Simulation summary

[PBEsol] Al3AsSb2 in I-4m2: hole effective mass (harmonic mean over directions) = 0.179 m_e, Voigt–Reuss–Hill shear modulus = 31.34 GPa, VRH Young's modulus = 79.83 GPa, single-crystal elastic constant C11 = 107.0 GPa, single-crystal elastic constant C12 = 25.66 GPa
[PBEsol+D3(BJ)] Al₃As₂Sb in P3m1, +1% biaxial strain in the (10-10) plane: theoretical band gap = 0.50 eV
[HSE06] AsBrCuGa in I2₁2₁2₁: theoretical band gap = 1.00 eV
[PBE] CoFeNiPt in Pmmm, +0.8% uniaxial strain along [001] (remark: doubtful): average band velocity magnitude at E_F = 3.548 10⁵ m/s
[PBE] MoN₂Ti in P3m1, -1% biaxial strain in the (0001) plane: density of states within about 0.2 eV of the Fermi energy = 0.514 states/eV per atom, electron spin polarization in an energy window around E_F = -9.07 %, largest local magnetic moment (spin contribution) = 0.189 μ_B, elastic strain energy = 4.035 meV/atom, mean biaxial stress (tension positive) = -6.385 GPa
[PBEsol+D3(BJ)] AuCuSn in I4/mmm: volume = 17.0 Å3/atom
[PBE+D3(BJ)] AuBr₄Sc in C2/m: theoretical density = 5.305 g/cm³, mean distance to the closest neighbouring atom = 2.682 angstrom, a-axis lattice constant = 12.54 angstrom, unit-cell edge length b = 3.889 angstrom, cell parameter along the c axis = 7.249 angstrom, β (conventional cell) = 96.17 °
[PBE] LiOsCa2O6 in Fm-3m: volume = 11.6 Å3/atom
[PBEsol] Co₂FePt in P6̄m2 (remark: doubtful): density of states within about 0.2 eV of the Fermi energy = 1.104 states/eV per atom
[PET-OMat-S (machine-learned potential)] MoSi₄W in Cmmm: formation enthalpy = -0.41 eV atom⁻¹
[vdW-DF-cx] Hf₃SSe₄Te in Cm (remark: doubtful: the gap is so narrow that the bands may be inverted): conduction-band effective mass = 0.43 m_e
[non-SCC DFTB+LJ (tight binding)] 3R-MoS2 in R3m, +1% biaxial strain in the (0001) plane: hole effective mass (harmonic mean over directions) = 0.605 m_e [measured: unstrained MoS2 (2H, P63/mmc): hole mass 0.8 m_e (in the basal plane, 20 K, ARPES)]
[WC] Bi₄Co₆Li in P6̄m2 (remark: doubtful: it includes the strain energy of another functional's geometry): formation enthalpy = 0.34 eV atom⁻¹
[r2SCAN] CoGe in Pm3̄m, spins alternating (111) planes (remark: doubtful: it includes the strain energy of another functional's geometry): ΔE vs. the FM-initialized calculation = 212.6 meV per Co atom
[PBE] Ba₂Se₃Te₃Ti₂ in P6̄m2: formation enthalpy = -1.26 eV atom⁻¹
[PBE+U] Al₃FeO₆ in Pc: formation enthalpy = -2.98 eV atom⁻¹
[r2SCAN] PbS, nanosheet: theoretical band gap = 2.11 eV
[PBE] Al₂MnPt₄Ru in R3̄m (remark: doubtful): density of states within about 0.2 eV of the Fermi energy = 0.807 states/eV per atom, electron spin polarization in an energy window around E_F = 14.51 %, largest local magnetic moment (spin contribution) = 3.523 μ_B
[WC] Mo₂SeTe₃, nanosheet, -1% uniaxial strain along a shortest lattice vector: theoretical band gap = 1.17 eV
[PBEsol] N₂NbV in P6̄2m: bulk modulus B = 343 GPa
[Stillinger-Weber (force field)] CdTe, -1% biaxial strain in the (110) plane: volume = 34.0 Å3/atom [measured: unstrained CdTe (F-43m): volume 34.01 Å³/atom (diffraction)]
[LDA] AgCrF₆Rb₂ in Fm3̄m, -3% uniaxial strain along [110]: magnetic moment per atom = 0.30 Bohr magnetons per atom
[SevenNet-0 (machine-learned potential)] Hg₃Ni₄Si₃ in Pm (remark: doubtful: it relaxed to a cell whose proportions differ from the given one's by over 8%): bulk modulus B = 72 GPa
[PBEsol] BiNb2Ge2Sb in P4mm: density of states within about 0.2 eV of the Fermi energy = 0.284 states/eV per atom
[HSE06@PBE] willemite-II N₄Si₃, -4.5% biaxial strain in the (110) plane, other dimensions held: theoretical minimum direct energy gap = 5.566 eV [measured: unstrained N4Si3 (γ, spinel, Fd-3m): band gap 5.05 eV]
[PET-OMat-S (machine-learned potential)] AsCa₃Sb in Pm3̄m, +2.4% uniaxial strain along [110]: lowest optical phonon frequency at Γ (imaginary shown as negative) = -61.94 1/cm
[PBEsol] F₂N₂Sr₂Ti in I4/mmm: volume = 14.6 Å3/atom
[PBEsol] S₇SeSn₄ in R3m, +3.6% biaxial strain in the (0001) plane, other dimensions held: mean distance to the closest neighbouring atom = 2.603 angstrom, d_min(Se–first shell) = 2.733 angstrom, first-shell Se bond distance (max.) = 2.733 angstrom
[PET-MAD-S 1.6 (machine-learned potential)] InLiY₆ in P6̄m2: bulk modulus B = 38 GPa
[PBE] L12 Ag₃In, +3% uniaxial strain along [001], other dimensions held (remark: doubtful): density of states within about 0.2 eV of the Fermi energy = 0.316 states/eV per atom, elastic strain energy = 2.569 meV/atom
[SevenNet-0 (machine-learned potential)] AgNi in P4/mmm: lowest optical phonon frequency at Γ (imaginary shown as negative) = 132.7 1/cm
[LDA] CoPdNi2 in R3m: density of states within about 0.2 eV of the Fermi energy = 1.245 states/eV per atom, average band velocity magnitude at E_F = 2.870 10⁵ m/s, electron spin polarization in an energy window around E_F = -69.30 %, largest local magnetic moment (spin contribution) = 1.677 μ_B